First-principles data

Task: estimate the DFT-PBEsol result for the (100) surface of WMo [Cmmm] (4.7 Å film).
Answer: surface energy σ 4.14 J m-2

Experiment gives SnSSe (alloy, P-3m1) a band gap of 1.59 eV (nanostructure, diffuse reflectance).
Task: estimate the LDA (VWN) result for a two-dimensional crystal of Janus SnSSe (number of layers: 3).
Answer: theoretical band gap 0.54 eV

Q: What does DFT-PBEsol give for SnSi3 [Cmcm]?
A: The atomic volume is 23.3 Å³/atom.

Q: What does DFT-PBEsol give for a NiP(001) slab [Pbca] (film thickness 8.9 Å)?
A: The DOS within ~0.2 eV of E_F is 0.404 states/eV per atom.

Q: What does DFT (LDA) give for a neutral As-on-Ge antisite in BeGePAs [R3m] (supercell size: 28 atoms)?
A: The DOS within ~0.4 eV of E_F is 0.130 states/eV per atom.

Task: estimate the rev-vdW-DF2 result for a neutral S-on-Sn antisite in HfSnS4 [P-3m1] (supercell size: 24 atoms).
Answer: mean radial displacement of the defect's first coordination shell (positive outward) -0.087 Å and greatest distance moved by any host atom 0.104 Å

Q: What does PBE+D3(BJ) give for HfZrS2Te2 [P3m1]?
A: The DOS within ~0.4 eV of E_F is 0.225 states/eV per atom, the isotropic shear modulus μ (Hill approximation) is 21.76 GPa, the Young's modulus (Voigt–Reuss–Hill average) is 53.61 GPa, the elastic stiffness coefficient c11 is 92.96 GPa, the elastic stiffness coefficient c12 is 20.59 GPa and the elastic stiffness coefficient c13 is 13.37 GPa.

Task: estimate the PBE+D3(BJ) result for rock-salt AlAs [Fm-3m].
Answer: DOS within ~0.4 eV of E_F 0.363 states/eV per atom

Task: estimate the DFT-PBE result for Ga2AlP2As [P3m1].
Answer: unit-cell parameter a 3.949 Å, c-axis lattice parameter 9.668 Å, density ρ 3.857 g/cm^3, mean nearest-neighbor separation 2.400 Å and shortest interatomic contact 2.385 Å

Q: What does HSE06@PBE give for In2Al2AsP2Sb [Pm]?
A: The theoretical band gap is 1.05 eV.

Task: estimate the rSCAN result for the (001) surface of B20 CoSi [P213] (8.8 Å film) (remark: doubtful: it includes the strain energy of another functional's geometry).
Answer: surface energy σ 2.05 J m-2

Q: What does PBE+D3(BJ) give for Ti3MoW2Se12 [P-62m]?
A: The mixing energy relative to TiMoSe4 and TiWSe4 in the P-6m2 structure is -0.844 meV per atom.

In the lab, bulk MgO (phase not stated) shows a band gap of 7.8 eV (bulk value, approximate).
Q: What does hybrid DFT (HSE06) give for a wurtzite MgO(11-20) slab (film thickness 6.6 Å)?
A: The theoretical band gap is 4.56 eV.

Q: What does DFT-PBEsol give for a HfTiSi4(001) slab [P2/c] (film thickness 12.1 Å)?
A: The mean nearest-neighbor separation is 2.524 Å, the film thickness (nucleus to nucleus) is 10.90 Å and the shortest interatomic contact is 2.398 Å.

Task: estimate the DFT-PBEsol result for the (11-20) surface of Zr2Pt2GeSi [R3m] (8.7 Å film).
Answer: CBM depth below vacuum 3.56 eV

Task: estimate the DFT-PBEsol result for the neutral Pd vacancy in LiPd2Sn [Fm-3m] (supercell size: 32 atoms).
Answer: DOS within ~0.4 eV of E_F 0.379 states/eV per atom